We ran PBE+D4 on a (010) slab of monoclinic ordered Cd0.25Hg0.5Zn0.25S (Cm) (slab thickness = 10.3 Å) and found that its electron affinity is 4.7 eV.
When a (11-20) slab of rhombohedral ZnSiPAs (R3m) (slab thickness = 5.8 Å) is calculated with PBE+D3, the electron affinity is 4.9 eV.
We ran PW91 on a (11-20) slab of rhombohedral Mg2AsI (R3m) (slab thickness = 11.2 Å) and found that its electron affinity is 3.7 eV.
We ran HSE06@PBE on a (100) film of ZrO2 (about 10 Å thick, with S for the outermost O) and found that its electron affinity is 4.7 eV.
As measured, BN (cubic, F-43m) has an electron affinity of -0.3 eV. When a (11-20) slab of w-boron nitride (P63mc) (slab thickness = 5.1 Å) is calculated with PBEsol, the electron affinity is 2.8 eV.
We ran PBEsol on a (11-20) slab of rhombohedral InZnScO4 (R3m) (slab thickness = 6.9 Å) and found that its electron affinity is 3.7 eV.
In experiments on WS2 (R3m), the electron affinity is 3.62 eV (film, 1 layer, inverse photoemission with UPS). When a sheet of hexagonal WS2 (tungsten disulfide) (P63/mmc) (2-layer slab) is calculated with rVV10, the electron affinity is 4.1 eV.
When a (010) slab of monoclinic VLi2O3 (Cc) (slab thickness = 8.5 Å) is calculated with PBE, the electron affinity is 4.5 eV.
We ran PBE on a (110) slab of cubic ordered Sn0.5Ge0.5 (F-43m) (10.8-Å-thick slab passivated with hydrogen) and found that its electron affinity is 4.2 eV.
When a (010) slab of monoclinic AlInO3 (Cc) (slab thickness = 12.1 Å) is calculated with HSE06, the electron affinity is 4.0 eV.
We ran rev-vdW-DF2 on a sheet of CdI2-type hafnium disulfide (1 ML) and found that its electron affinity is 5.3 eV.
When a sheet of ordered BiSbSe1.5Te1.5 is calculated with PBE (remark: doubtful), the electron affinity is 4.7 eV.